Simulation summary

rhombohedral Ga1 O3 Sc1 (R-3, rhombohedral) | r²SCAN | formation enthalpy -2.88 eV per atom
cubic Al1 Ir1 Rh1 Zn1 (F-43m, cubic) | PBEsol (remark: without LO-TO splitting) | highest phonon wavenumber at q = 0 (without LO–TO splitting) 314 1/cm
triclinic B4 Cr1 W3 (P1, triclinic) | r2SCAN+SOC | electronic density of states near the Fermi level (within about 0.4 eV) 0.416 states/eV per atom
trigonal Cu1 Pt2 (P3m1, trigonal), substitutional palladium on the platinum site (PdPt) (site 1 of 4), 1 of 24 replaced | r²SCAN | unit-cell parameter a 5.445 Å | unit cell dimension c 6.640 Å | average distance from the impurity site to the 12 nearest atoms 2.739 Å | change in average atomic volume -0.123 %
rhombohedral In1 La3 O1 (R-3m, rhombohedral), substitutional thallium on the indium site (TlIn), 1 of 7 replaced | optB88-vdW (remark: doubtful: it includes the strain energy of another functional's geometry) | substitution energy E<sub>sub</sub> 0.26 eV
tetragonal bismuth chloride oxide (P4/nmm, tetragonal) | rev-vdW-DF2 | V/N 18.8 Å^3/atom; vs expt.: volume 18.59 Å³/atom (diffraction)
Ruddlesden-Popper strontium orthotitanate, substitutional calcium on the strontium site (CaSr), 1 of 10 replaced | HSE06 | calculated maximum gap around the Fermi energy 3.494 eV | calculated energy gap between occupied and unoccupied states 3.494 eV; vs expt.: undoped Sr2TiO4 (Ruddlesden-Popper n=1 layered perovskite, tetragonal, I4/mmm): band gap 3.33 eV (powder, UV-Vis diffuse reflectance)
tetragonal Pt1 Rh1 Sc1 Y1 (P4mm, tetragonal), (110) slab, 4.7 Å thick film | HSE12s (remark: doubtful) | electronic density of states near the Fermi level (within about 0.2 eV) 0.631 states/eV per atom
Ag2Se (Pnma), (100) surface, 10.5 Å film | LDA (remark: doubtful: the cells may differ in a second way, such as a distortion that only some of them made, so their differences needn't come from the stated change) | calculated VBM–CBM gap 0.42 eV; vs expt.: bulk Ag2Se (β, orthorhombic, P212121): band gap 0.15 eV (bulk)
beta-magnesium molybdate, substitutional titanium on the magnesium site (TiMg) (site 2 of 2), 1 of 4 replaced | EV93 | calculated maximum gap around the Fermi energy 2.893 eV | calculated energy gap between occupied and unoccupied states 0.135 eV; vs expt.: MgMoO4 (C2/m): optical gap 4.97 eV (the energy at which the edge's Urbach tails converge, from 100 to 500 K, by optical absorption, on a single crystal)
hexagonal B1 Te1 Zr2 (P6<sub>3</sub>/mmc, hexagonal) | HSE12s | electronic density of states near the Fermi level (within about 0.4 eV) 0.369 states/eV per atom
CaI2 (R-3m), sheet, 4 layers | r2SCAN+rVV10 | IP 6.96 eV
cubic B3 Ca4 Li1 N6 (Im-3m, cubic), substitutional silicon on the boron site (SiB), 1 of 6 replaced | AM05 (remark: doubtful) | calculated maximum gap around the Fermi energy 0.984 eV
tetragonal Fr1 In1 O2 (I-42d, tetragonal), (110) slab, 6.7 Å thick film | r²SCAN | conduction band minimum below the vacuum level 2.84 eV
monoclinic ordered CdS<sub>0.6</sub>Se<sub>0.4</sub> (C2, monoclinic), neutral selenium antisite on the sulfur site (SeS) (site 1 of 2), relative to the pure elements, supercell of 30 atoms | PBEsol | E<sub>form</sub> 0.17 eV
Pd8Cu, (110) film, about 12 Å thick ({100} on the underlying cubic axes), with Au for the outermost Pd | HSE06 | electronic density of states near the Fermi level (within about 0.2 eV) 0.574 states/eV per atom
SrInAlGe2 (P3m1), (11-20) surface, 6.5 Å film | r²SCAN | conduction band minimum below the vacuum level 3.95 eV
SrAg2Bi2 (P4/nmm), (100) surface, 7.1 Å film | PBEsol | surface energy 0.57 J m-2
trigonal Cu7 Pd2 (P-31m, trigonal), (11-20) slab, 6.8 Å thick film | LDA | electronic density of states near the Fermi level (within about 0.2 eV) 0.395 states/eV per atom
monoclinic Nb2 Pd1 S1 Se5 (Cm, monoclinic) | HSE06+D3(BJ) | electronic density of states near the Fermi level (within about 0.4 eV) 0.132 states/eV per atom
Ag2CdSiSeTe3 (Cm), (010) surface, 13.1 Å film | r2SCAN+D3(BJ) (remark: doubtful: it includes the strain energy of another functional's geometry) | surface energy 0.51 J m-2
cubic Au1 Nb6 Rh1 (Pm-3, cubic), substitutional palladium on the gold site (PdAu), 1 of 4 replaced | optB86b-vdW | electronic density of states near the Fermi level (within about 0.4 eV) 1.038 states/eV per atom
triclinic Al2 O11 P1 Sc6 (P1, triclinic), two widely spaced dopants | HSE06 | unit-cell parameter a 8.587 Å | lattice parameter b 8.778 Å | unit cell dimension c 8.585 Å | shortest P–P distance 3.980 Å
Mg3ZnIn2 (P4/mmm), (110) surface, 8.9 Å film | r²SCAN | workfunction 3.94 eV
monoclinic Hf1 Se1 Te1 (Cm, monoclinic), atomically thin sheet, number of layers: 2 | HISS | calculated E<sub>g</sub>^dir 0.703 eV
tetragonal copper(I) oxide (P4<sub>3</sub>2<sub>1</sub>2, tetragonal) | r²SCAN | V/N 12.8 Å^3/atom; vs expt.: Cu2O (Pn-3m): volume 12.97 Å³/atom (diffraction)
hexagonal Cr1 Ni1 P1 (P-62m, hexagonal), neutral phosphorus monovacancy (VP) (3-fold site), supercell of 27 atoms | HSE06 | electronic density of states near the Fermi level (within about 0.4 eV) 0.280 states/eV per atom | spin polarisation of the electronic states near the Fermi level 27.50 % | total spin magnetic moment of the cell 28.55 μB | highest spin magnetic moment among all atomic sites 3.289 μB
orthorhombic La2 S1 Se1 Te4 (Amm2, orthorhombic), atomically thin sheet, 1 layer thick | r²SCAN (remark: doubtful: it includes the strain energy of another functional's geometry) | formation enthalpy -1.43 eV per atom
orthorhombic B3 N1 Ti3 (Cmcm, orthorhombic), (001) slab, 4.5 Å thick film | PBEsol | electronic density of states near the Fermi level (within about 0.2 eV) 0.573 states/eV per atom
monoclinic Co1 Ni3 Pt2 (Cm, monoclinic), (010) slab, 3.9 Å thick film | HSE06 | calculated VBM–CBM gap 0.00 eV
AuCu3-type UPb<sub>3</sub> (Pm-3m, cubic) | r²SCAN (remark: not the ground state) | V/N 27.9 Å^3/atom; vs expt.: volume 27.36 Å³/atom (diffraction)
geikielite (magnesium metatitanate), substitutional cadmium on the titanium site (CdTi), dopant: Cd, 7.14% | r²SCAN | calculated maximum gap around the Fermi energy 3.016 eV | calculated energy gap between occupied and unoccupied states 0.892 eV; vs expt.: undoped MgTiO3 (geikielite, R-3): band gap 3.7 eV